Computed values

With PET-MAD-S 1.6 (machine-learned potential), we obtain for ScAg2Zn (Fm-3m) a formation energy of -0.23 eV/atom.
Calculations on Al7P2As3Bi2 (R3m, No. 160) with DFT-HSE06 yield a calculated energy band gap of 0.28 eV.
With EAM (force field), we obtain for FeCo4Ni2Pd intermetallic (Pm, No. 6) a mean atomic volume of 11.7 Å³ per atom.
With DFT-HSE06, we obtain for ZnTe (P63/mmc) (at 2 GPa) a mean atomic volume of 28.1 Å³ per atom. As measured, ZnTe (F-43m) at ambient pressure has a volume of 28.22 Å³/atom (diffraction).
Calculations on B2 CoAl (Pm-3m, No. 221) with DFT-r2SCAN yield a mean atomic volume of 11.3 Å³ per atom.
Calculations on V2W2Mo3 intermetallic (C2/m, No. 12) ((001) plane strained biaxially by -1.5%) with DFT-PBEsol (remark: doubtful: the average over energy may be far from the value at the Fermi level itself, and can even change the other way) yield a density of states within about 0.2 eV of the Fermi energy of 0.504 states/eV per atom.
Calculations on the barium calcium telluride Ba3CaTe4 (P4/mmm, No. 123) with DFT-r2SCAN yield a formation energy of -2.02 eV/atom.
Calculations on TlAlPAs (I4_1md, No. 109) with DFT-PBEsol yield a calculated energy band gap of 0.00 eV.
With DFT-PBEsol, we obtain for MoIr3 intermetallic (Cmcm, No. 63) a mean atomic volume of 14.2 Å³ per atom. In the lab, MoIr3 (P63/mmc) shows a volume of 14.29 Å³/atom (diffraction).
Calculations on KAuTeSe2 (C2/c, No. 15) with DFT-r2SCAN yield an incompressibility of 16 GPa.
With MS-PBEl, we obtain for Ti2Cu3 intermetallic (P4/nmm, No. 129) a magnetic moment of 0.08 Bohr magnetons per atom.
Calculations on C40 TiSi2 ((10-10) plane strained biaxially by -1%) with HISS yield a density of states within about 0.2 eV of the Fermi energy of 0.282 states/eV per atom, an energy relative to the unstrained structure of 3.905 meV/atom and a mean in-plane stress (negative in compression) of -4.750 GPa.